Computed values

SevenNet-0 (machine-learned potential) run on rhombohedral K2O6BrCl [R3m] finished: polycrystalline shear modulus in the Voigt-Reuss-Hill approximation = 4.35 GPa, modulus of elasticity (Hill average) = 11.73 GPa, C11 = 26.01 GPa, C12 = 15.40 GPa, C13 = 8.80 GPa, C33 = 12.04 GPa
MACE-MPA-0 (machine-learned potential) run on Nb2W3Mo2 [Fmm2] finished: polycrystalline shear modulus in the Voigt-Reuss-Hill approximation = 97.96 GPa, modulus of elasticity (Hill average) = 264.0 GPa, Voigt-Reuss-Hill Poisson ratio ν_VRH = 0.347
MACE-MPA-0 (machine-learned potential) run on Hf2Ta2VC5 [R3m] finished: polycrystalline shear modulus in the Voigt-Reuss-Hill approximation = 211.9 GPa, modulus of elasticity (Hill average) = 520.4 GPa, C11 = 591.8 GPa, C12 = 169.2 GPa, C13 = 193.8 GPa, C33 = 573.1 GPa
PET-MAD-S 1.6+D3(BJ) (machine-learned potential) run on monoclinic AlGa5N4P2 [Cm] finished: polycrystalline shear modulus in the Voigt-Reuss-Hill approximation = 78.68 GPa, modulus of elasticity (Hill average) = 199.5 GPa, Voigt-Reuss-Hill Poisson ratio ν_VRH = 0.268, Vickers hardness HV from an empirical formula = 11.88 GPa
PBE+D3(BJ) run on monoclinic ZrHf2S4Se2 [C2/m] finished: polycrystalline shear modulus in the Voigt-Reuss-Hill approximation = 27.50 GPa, modulus of elasticity (Hill average) = 66.61 GPa, Voigt-Reuss-Hill Poisson ratio ν_VRH = 0.211
MACE-MPA-0 (machine-learned potential) run on trigonal Sn3Mg4SiN8 [P3m1] finished: polycrystalline shear modulus in the Voigt-Reuss-Hill approximation = 57.92 GPa, modulus of elasticity (Hill average) = 150.7 GPa, C11 = 217.1 GPa, C12 = 104.3 GPa, C13 = 80.84 GPa, C33 = 179.6 GPa
MACE-MPA-0 (machine-learned potential) run on monoclinic GaAl3Li4O8 [C2] finished: polycrystalline shear modulus in the Voigt-Reuss-Hill approximation = 51.23 GPa, modulus of elasticity (Hill average) = 129.2 GPa, highest zone-center phonon frequency of the computed cell = 801.6 1/cm, mixing energy relative to LiAlO2 and LiGaO2 in the P41212 structure = 1.274 meV atom⁻¹, Voigt-Reuss-Hill Poisson ratio ν_VRH = 0.261, vL (polycrystal) = 7.447 km s⁻¹
GGA-PBE run on tetragonal MoV2TiO10 [P4mm] finished: polycrystalline shear modulus in the Voigt-Reuss-Hill approximation = 26.60 GPa, modulus of elasticity (Hill average) = 66.15 GPa, C11 = 175.4 GPa, C12 = 43.62 GPa
Stillinger-Weber (force field) run on Zn3HgS2Te2 [P3m1] finished: polycrystalline shear modulus in the Voigt-Reuss-Hill approximation = 30.08 GPa, modulus of elasticity (Hill average) = 80.19 GPa, C11 = 135.5 GPa, C12 = 68.93 GPa, C13 = 51.28 GPa, C33 = 112.7 GPa
SevenNet-l3i5+D3(BJ) (machine-learned potential) run on rhombohedral Al2GaInO6 [R3] finished: polycrystalline shear modulus in the Voigt-Reuss-Hill approximation = 103.7 GPa, modulus of elasticity (Hill average) = 265.2 GPa, highest zone-center phonon frequency of the computed cell = 698.8 1/cm, mixing energy relative to GaAlO3 and InAlO3 in the R3c structure = 16.11 meV atom⁻¹, Voigt-Reuss-Hill Poisson ratio ν_VRH = 0.279, vL (polycrystal) = 7.734 km s⁻¹
PET-OMat-S (machine-learned potential) run on VMnN [I41md] finished: polycrystalline shear modulus in the Voigt-Reuss-Hill approximation = 77.14 GPa, modulus of elasticity (Hill average) = 187.0 GPa, C11 = 354.3 GPa, C12 = 63.23 GPa, C13 = 32.31 GPa, C33 = 129.8 GPa
rigid-ion Morse (force field) run on rhombohedral ScAlO3 (scandium aluminate) [R3c] finished: polycrystalline shear modulus in the Voigt-Reuss-Hill approximation = 106.2 GPa, modulus of elasticity (Hill average) = 272.8 GPa, highest zone-center phonon frequency of the computed cell = 826.5 1/cm, mixing energy relative to Sc2O3 and Al2O3 in the R-3c structure = 99.62 meV atom⁻¹, Voigt-Reuss-Hill Poisson ratio ν_VRH = 0.285, vL (polycrystal) = 9.433 km s⁻¹ [observed: ScAlO3 (perovskite, Pnma): shear modulus 140 GPa (isotropic aggregate value), longitudinal speed of sound 10.08 km/s (isotropic aggregate)]
GFN1-xTB (tight binding) run on In3AsP2 [Cmc21] finished: polycrystalline shear modulus in the Voigt-Reuss-Hill approximation = 21.09 GPa, modulus of elasticity (Hill average) = 56.91 GPa, highest zone-center phonon frequency of the computed cell = 340.6 1/cm, Voigt-Reuss-Hill Poisson ratio ν_VRH = 0.349, Vickers hardness HV from an empirical formula = 3.185 GPa, vL (polycrystal) = 4.297 km s⁻¹
MACE-MPA-0 (machine-learned potential) run on Fe2Co3ZnO8 [Imm2] finished: polycrystalline shear modulus in the Voigt-Reuss-Hill approximation = 59.07 GPa, modulus of elasticity (Hill average) = 154.0 GPa, highest zone-center phonon frequency of the computed cell = 559.6 1/cm, mixing energy relative to Fe5ZnO8 and Co5ZnO8 in the F-43m structure = -5.184 meV atom⁻¹, Voigt-Reuss-Hill Poisson ratio ν_VRH = 0.303, vL (polycrystal) = 6.270 km s⁻¹
PET-OMat-S (machine-learned potential) run on K3GaP2 [C2/c] finished: polycrystalline shear modulus in the Voigt-Reuss-Hill approximation = 3.45 GPa, modulus of elasticity (Hill average) = 9.56 GPa
PET-MAD-S 1.6 (machine-learned potential) run on Hf2V2CN3 [C2/m] finished: polycrystalline shear modulus in the Voigt-Reuss-Hill approximation = 136.8 GPa, modulus of elasticity (Hill average) = 351.1 GPa, Voigt-Reuss-Hill Poisson ratio ν_VRH = 0.284, vL (polycrystal) = 6.639 km s⁻¹, S-wave velocity of the polycrystalline material = 3.649 km s⁻¹, Debye temperature (elastic) = 555.4 K
GGA-PBEsol run on cubic Na8SeS3 [Pm-3m] finished: polycrystalline shear modulus in the Voigt-Reuss-Hill approximation = 17.69 GPa, modulus of elasticity (Hill average) = 44.08 GPa, highest zone-center phonon frequency of the computed cell = 249.4 1/cm, mixing energy relative to Na2S and Na2Se in the Fm-3m structure = 3.25 meV atom⁻¹, Voigt-Reuss-Hill Poisson ratio ν_VRH = 0.246, vL (polycrystal) = 4.984 km s⁻¹
MACE-MPA-0 (machine-learned potential) run on monoclinic YNbO4 (yttrium niobate) [P21] finished: polycrystalline shear modulus in the Voigt-Reuss-Hill approximation = 63.30 GPa, modulus of elasticity (Hill average) = 163.2 GPa
PET-OMat-S (machine-learned potential) run on CoMoGe2 [P21] finished: polycrystalline shear modulus in the Voigt-Reuss-Hill approximation = 67.89 GPa, modulus of elasticity (Hill average) = 178.1 GPa, Voigt-Reuss-Hill Poisson ratio ν_VRH = 0.312, vL (polycrystal) = 5.346 km s⁻¹, S-wave velocity of the polycrystalline material = 2.796 km s⁻¹, Debye temperature (elastic) = 383.2 K
MACE-MPA-0 (machine-learned potential) run on cubic ZnCuBe4 [F-43m] finished: polycrystalline shear modulus in the Voigt-Reuss-Hill approximation = 114.2 GPa, modulus of elasticity (Hill average) = 273.4 GPa, C11 = 301.3 GPa, C12 = 74.61 GPa, C44 = 114.9 GPa
MACE-MPA-0 (machine-learned potential) run on rhombohedral GaAlTi2O6 [R3] finished: polycrystalline shear modulus in the Voigt-Reuss-Hill approximation = 68.12 GPa, modulus of elasticity (Hill average) = 181.5 GPa, C11 = 318.2 GPa, C12 = 175.1 GPa, C13 = 116.9 GPa, C33 = 219.6 GPa
GGA-PBE run on zinc blende cadmium sulfide finished: polycrystalline shear modulus in the Voigt-Reuss-Hill approximation = 16.34 GPa, modulus of elasticity (Hill average) = 44.49 GPa, C11 = 66.41 GPa, C12 = 47.35 GPa, C44 = 23.44 GPa, Voigt-Reuss-Hill Poisson ratio ν_VRH = 0.362 [observed: CdS (P63mc): Poisson's ratio 0.364 (isotropic average of measured elastic constants); CdS (hexagonal, P63mc): shear modulus 15 GPa (293 K, polycrystal average from single-crystal data), Young's modulus 42 GPa (polycrystal, 293 K)]
PET-MAD-S 1.6 (machine-learned potential) run on monoclinic MoVGe4 [P21/m] finished: polycrystalline shear modulus in the Voigt-Reuss-Hill approximation = 110.7 GPa, modulus of elasticity (Hill average) = 266.7 GPa
PET-MAD-S 1.6 (machine-learned potential) run on tetragonal GaIn2Al5As8 [I-4m2] finished: polycrystalline shear modulus in the Voigt-Reuss-Hill approximation = 35.16 GPa, modulus of elasticity (Hill average) = 89.22 GPa, highest zone-center phonon frequency of the computed cell = 360.4 1/cm, mixing energy relative to InGa3As4 and Al3InAs4 in the P-43m structure = 0.612 meV atom⁻¹
PET-OMat-S+D3(BJ) (machine-learned potential) run on CdZn2TeSe2 [P3m1] finished: polycrystalline shear modulus in the Voigt-Reuss-Hill approximation = 19.72 GPa, modulus of elasticity (Hill average) = 52.62 GPa, C11 = 83.03 GPa, C12 = 38.84 GPa, C13 = 34.43 GPa, C33 = 94.76 GPa
SevenNet-0 (machine-learned potential) run on PdIr3Co6 [Pm] finished: polycrystalline shear modulus in the Voigt-Reuss-Hill approximation = 68.32 GPa, modulus of elasticity (Hill average) = 185.6 GPa, highest zone-center phonon frequency of the computed cell = 273.4 1/cm, mixing energy relative to Ir2Co3 and Pd2Co3 in the R-3m structure = 13.40 meV atom⁻¹
MACE-MPA-0+D3(BJ) (machine-learned potential) run on cubic perovskite strontium titanate finished: polycrystalline shear modulus in the Voigt-Reuss-Hill approximation = 113.3 GPa, modulus of elasticity (Hill average) = 281.0 GPa, C11 = 332.5 GPa, C12 = 103.5 GPa, C44 = 112.6 GPa [observed: shear modulus 116.8 GPa, Young's modulus 285 GPa, C11 318.1 GPa (cubic, single crystal), C12 102.7 GPa (single crystal, 300 K), C44 124 GPa (cubic perovskite, 298 K)]
MACE-MPA-0 (machine-learned potential) run on rhombohedral ScLuY2O6 [R3] finished: polycrystalline shear modulus in the Voigt-Reuss-Hill approximation = 70.26 GPa, modulus of elasticity (Hill average) = 181.7 GPa, highest zone-center phonon frequency of the computed cell = 593.3 1/cm, mixing energy relative to YLuO3 and YScO3 in the R3c structure = 5.298 meV atom⁻¹, Voigt-Reuss-Hill Poisson ratio ν_VRH = 0.293, vL (polycrystal) = 6.338 km s⁻¹
PET-MAD-S 1.6 (machine-learned potential) run on orthorhombic Al3InAsPSb2 [Pmm2] finished: polycrystalline shear modulus in the Voigt-Reuss-Hill approximation = 30.42 GPa, modulus of elasticity (Hill average) = 77.62 GPa, highest zone-center phonon frequency of the computed cell = 383.2 1/cm, mixing energy relative to InAl3As2Sb2 and InAl3P2Sb2 in the Pmm2 structure = -0.390 meV atom⁻¹, Voigt-Reuss-Hill Poisson ratio ν_VRH = 0.276, Vickers hardness HV from an empirical formula = 4.594 GPa
PET-OMAD-S (machine-learned potential) run on trigonal NbTa2C3 [P-3m1] finished: polycrystalline shear modulus in the Voigt-Reuss-Hill approximation = 146.9 GPa, modulus of elasticity (Hill average) = 378.2 GPa, C11 = 483.1 GPa, C12 = 179.8 GPa, C13 = 226.3 GPa, C33 = 430.0 GPa
MACE-MPA-0 (machine-learned potential) run on orthorhombic AlCuRhNi [Pmm2] finished: polycrystalline shear modulus in the Voigt-Reuss-Hill approximation = 58.58 GPa, modulus of elasticity (Hill average) = 156.9 GPa, Voigt-Reuss-Hill Poisson ratio ν_VRH = 0.339, vL (polycrystal) = 5.398 km s⁻¹, S-wave velocity of the polycrystalline material = 2.663 km s⁻¹, Debye temperature (elastic) = 381.8 K
PET-OMat-S (machine-learned potential) run on trigonal In3Ag5 [P-3m1] finished: polycrystalline shear modulus in the Voigt-Reuss-Hill approximation = 10.48 GPa, modulus of elasticity (Hill average) = 29.62 GPa, C11 = 80.05 GPa, C12 = 50.53 GPa, C13 = 43.98 GPa, C33 = 76.17 GPa